Computed values

| Crystal | Symmetry | System | Functional | Remark | Atomic volume [Å³ per atom] | measured |
|---|---|---|---|---|---|---|
| Fe7Co4Ni3 | #123 | -1.5% uniaxial strain parallel to [001] | CHGNet 0.3.0 (machine-learned potential) | - | 11.4 | - |
| CdZn2Al2O6 | #160 | - | PBEsol | - | 11.1 | - |
| 4H-SiC | P63mc | -0.5% biaxial strain in the (10-10) plane | PBEsol | - | 10.3 | unstrained SiC (R3m): volume 10.33 Å³/atom (diffraction) |
| TiCu | #166 | - | PET-OMat-S (machine-learned potential) | - | 14.4 | TiCu (P4/mmm): volume 14.08 Å³/atom (diffraction) |
| Zr2SiGeO8 | #82 | - | rigid-ion Morse (force field) | - | 10.2 | - |
| B2 NiAl | #221 | -1.5% (111) biaxial strain | rSCAN | - | 11.4 | unstrained NiAl (Pm-3m): volume 11.96 Å³/atom (diffraction) |
| Al3PAs2 | #119 | - | PET-MAD-S 1.6 (machine-learned potential) | - | 22.1 | - |
| TiNb2N3 | #164 | - | PBEsol | - | 10.1 | - |
| HfTi7Si7Ge | Pm | +4.5% biaxial strain in the (001) plane | PBEsol | - | 15.9 | - |
| Cu2O | Pn-3m | +2.4% biaxial strain in the (001) plane | PET-OMAD-S (machine-learned potential) | - | 12.6 | unstrained Cu2O (Pn-3m): volume 12.97 Å³/atom (diffraction) |
| anti-NiAs-type NbN | - | optimized from the NiAs prototype | r²SCAN | - | 10.8 | volume 10.55 Å³/atom (diffraction) |
| cubic perovskite PbSnO3 | - | - | SevenNet-0 (machine-learned potential) | - | 14.0 | PbSnO3 (Fd-3m): volume 15.39 Å³/atom (diffraction) |
| YCrGe3 | #194 | alternating spin-up and spin-down (0001) planes | PBEsol | - | 17.4 | - |
| In5AlP6 | #115 | +2.4% uniaxial strain parallel to [001] | PBE | - | 25.6 | - |
| HfZr3S8 | P1 | -1.6% uniaxial strain along [100] | GFN1-xTB (tight binding) | - | 21.0 | - |
| K2S3 | #36 | - | r²SCAN | - | 27.3 | volume 27.08 Å³/atom (diffraction) |
| PdCo2Si6 | #164 | -3% (10-10) biaxial strain | LDA | - | 13.0 | - |
| Mn6RuPtN2 | #123 | -0.75% (001) biaxial strain | PBEsol | doubtful | 10.8 | - |
| Sr2RuNbO6 | #123 | pressure: 1.5 GPa | SevenNet-0 (machine-learned potential) | - | 13.1 | - |
| PbCdS2 | #140 | - | PBE | - | 23.2 | - |
| Mg2NiCd2Zn | #22 | +1% uniaxial strain parallel to [100] | PET-OMat-S (machine-learned potential) | - | 18.4 | - |
| LiTaO3 | R-3c | - | PBEsol | - | 10.6 | LiTaO3 (R3c): volume 10.57 Å³/atom (293 K, diffraction) |
| Pb2ZrSnO6 | #25 | +1.5% uniaxial strain parallel to [100] | SevenNet-0 (machine-learned potential) | - | 14.8 | - |
| matlockite-type BiOI | - | - | optB88-vdW | - | 25.5 | volume 24.16 Å³/atom (diffraction) |
| Al2InGa3N3As3 | #157 | - | r²SCAN | - | 17.0 | - |
| Mg2AsH | #123 | - | PBEsol | - | 16.1 | - |
| In2AlGaN4 | P3m1 | - | PET-OMAD-S (machine-learned potential) | - | 13.2 | - |
| NbWS4 | #8 | -1.5% uniaxial strain parallel to [010] | rev-vdW-DF2 | - | 18.2 | - |
| MoMnB8 | P2/m | - | PBEsol | - | 7.8 | - |
| Sc2InAl2N5 | #139 | +2% uniaxial strain parallel to [001] | MACE-MPA-0+D3(BJ) (machine-learned potential) | - | 10.7 | - |
| antifluorite K2Se | - | - | PET-MAD-S 1.6+D3(BJ) (machine-learned potential) | - | 36.5 | volume 37.69 Å³/atom (diffraction) |
| Sn3GeSi2N8 | Pm | +1% uniaxial strain along [001] | SevenNet-0 (machine-learned potential) | - | 14.0 | - |